r2SCAN+D3(BJ) predicts that sodium bismuth sulfide (NaBiS₂) (#166) (-0.8% (0001) biaxial strain) has a strain energy of 1.088 meV atom⁻¹ and a mean biaxial stress (tension positive) of -0.849 GPa. DFT (PBE) predicts that B2 AuMg (+3.6% strain along [001], no Poisson relaxation) has an electronic density of states near the Fermi level (within about 0.2 eV) of 0.293 states/eV per atom, a Fermi-surface average of vF of 13.27 10⁵ m/s, a strain energy of 7.456 meV atom⁻¹ and an applied uniaxial stress (σ > 0 for tension) of 3.560 GPa. PBE+D3(BJ) gives Sc₂SeTe₂ (#160) (remark: without LO-TO splitting) a maximum zone-center phonon frequency (no LO-TO splitting) of 263 cm⁻¹. DFT (PBEsol) predicts that ordered Hg₀.₅Zn₀.₅Te (#160) has a formation energy per atom of -0.3 eV atom⁻¹. DFT (r2SCAN) gives ordered Hf₀.₅Ti₀.₅GeO₄ (#119) (remark: doubtful: it includes the strain energy of another functional's geometry) a formation energy per atom of -2.6 eV atom⁻¹. DFT (PBE) predicts that TaNiSi₂ (#31) has a crystallographic density Dx of 9.119 g/cc, a mean distance to the closest neighbouring atom of 2.438 angstrom, a lattice parameter a of 4.080 angstrom, a unit-cell parameter b of 5.355 angstrom, a c-axis lattice parameter of 4.931 angstrom and an average Ta-site bond length (16 nearest neighbors) of 2.937 angstrom. DFT (PBE) gives wurtzite indium antimonide (under an applied pressure of 0.5 GPa) a lattice parameter a of 4.663 angstrom, a c-axis lattice parameter of 7.673 angstrom, a crystallographic density Dx of 5.439 g/cc, a mean distance to the closest neighbouring atom of 2.860 angstrom and an average Sb-site bond length (4 nearest neighbors) of 2.863 angstrom. In experiments on InSb (P63mc), a = 4.571, c = 7.522 Å (nanostructure, X-ray diffraction). In experiments on InSb (zincblende, F-43m) at ambient pressure, the density is 5774 kg/m³ (300 K). DFT (PBE) predicts that Cs₃TiF₇ (#127) (remark: doubtful) has a hole effective mass mh* harmonically averaged over directions of 3.400 mₑ. PBE+D3(BJ) predicts that K₂FCl (#123) has a me* of 0.50 mₑ. MACE-MPA-0 (machine-learned potential) gives NbMnIrNi (#25) (+1% strain along [100], no Poisson relaxation) a strain energy of 1.273 meV atom⁻¹ and an applied uniaxial stress (σ > 0 for tension) of 2.816 GPa. mBJ predicts that KLiNb2O6 (R3) has a hole effective mass mh* harmonically averaged over directions of 1.984 mₑ. MACE-MPA-0 (machine-learned potential) gives MnFeGa (P63/mmc) a C44 of 40.06 GPa. PET-MAD-S 1.6 (machine-learned potential) gives TaNb₅N₆ (#12) a formation energy per atom of -1.2 eV atom⁻¹. DFT (PBE) gives HfGeTi₂O₈ (#25) (remark: doubtful: it includes the strain energy of another functional's geometry) a formation energy per atom of -2.7 eV atom⁻¹. DFT (r2SCAN) predicts that IrPt (#166) (+3% (101̄0) biaxial strain) (remark: without LO-TO splitting) has a maximum zone-center phonon frequency (no LO-TO splitting) of 170 cm⁻¹. PBE0@PBE predicts that Ru2Ge3 (P-4c2) has a calculated lowest direct band-gap energy E_dir of 1.426 eV. In the lab, it shows a band gap of 0.34 eV (tetragonal high-temperature phase, high-temperature phase, gap derived from resistivity, resistivity vs temperature). DFT (r2SCAN) gives YTaO4 (P-4m2) (remark: doubtful) a me* of 0.75 mₑ. DFT (PBE) predicts that VAu₄Zn₉ (#12) has a largest local magnetic moment (spin contribution) of 1.400 μB. PBE+D4 predicts that rhombohedral KO₃I (remark: doubtful: it includes the strain energy of another functional's geometry) has a formation energy per atom of -0.7 eV atom⁻¹. Experimentally, KO3I (monoclinic) has a formation enthalpy of -500 kJ/mol. hybrid DFT (HSE06) predicts that a 2D sheet of BiVBr₆ (remark: doubtful: the run may have ended in a false, metastable or unconverged electronic or spin state) has a largest local magnetic moment (spin contribution) of 2.059 μB. PET-MAD-S 1.6 (machine-learned potential) gives VTaCSi (#160) (under uniaxial strain of +2% in the [0001] direction) an atomic volume of 13 Å^3/atom. DFT (LDA) gives InGaAl2O6 (R3) (+1.6% biaxial strain in the (0001) plane) (remark: doubtful) a hole effective mass mh* harmonically averaged over directions of 2.896 mₑ. DFT (PBEsol) gives CoPt₂NiAl₄ (#38) (+3% (001) biaxial strain) an electronic density of states near the Fermi level (within about 0.2 eV) of 0.543 states/eV per atom, a strain energy of 19.38 meV atom⁻¹ and a mean biaxial stress (tension positive) of 7.765 GPa. DFT (PBEsol) predicts that Hf2Ti3N5 (Immm) has an atomic volume of 10 Å^3/atom. DFT (LDA) predicts that GeBiSbTe₄ (#160) has a calculated lowest direct band-gap energy E_dir of 0.271 eV. In the lab, GeBiSbTe4 (trigonal, R-3m) shows a band gap of 0.2 eV. DFT (r2SCAN) predicts that Mn₆IrAu (#187) (remark: doubtful: a missing or small moment may come from starting with too little spin, or none) has a formation energy per atom of 0.3 eV atom⁻¹. DFT (r2SCAN) predicts that hexagonal potassium antimonide (under an applied pressure of 3 GPa) has a lattice parameter a of 5.779 angstrom, a c-axis lattice parameter of 10.13 angstrom, a crystallographic density Dx of 2.709 g/cc, a mean distance to the closest neighbouring atom of 3.333 angstrom, a shortest Sb nearest-neighbour distance of 3.336 angstrom and a distance from Sb to its farthest first-shell neighbor of 3.729 angstrom. In experiments on K3Sb (Na3As type, P63/mmc) at ambient pressure, a = 6.025, c = 10.693 Å. In experiments on K3Sb (hexagonal, P63/mmc) at ambient pressure, the density is 2.35 g/cm³ (calculated from crystal structure). PET-OMat-S (machine-learned potential) gives TiTa₂W₂C₅ (#44) a lowest optical-branch frequency at the BZ center (negative for an imaginary mode) of 13.77 cm⁻¹. r2SCAN+D3(BJ) gives ZrReS₂Te₂ (#187) an electronic density of states near the Fermi level (within about 0.2 eV) of 0.818 states/eV per atom, a spin polarization around the Fermi energy of 0.58 % and a largest local magnetic moment (spin contribution) of 0.313 μB. SCAN predicts that ordered PdGe₀.₅Si₀.₅ (#123) has a calculated band gap of 0.0 eV. MACE-MPA-0 (machine-learned potential) predicts that Sn2HfTiO6 (I4mm) has a lowest optical-branch frequency at the BZ center (negative for an imaginary mode) of -57.33 cm⁻¹. AM05 gives L12 Ni3Ge (Pm-3m) (at 6 GPa) a Fermi-surface average of vF of 1.645 10⁵ m/s.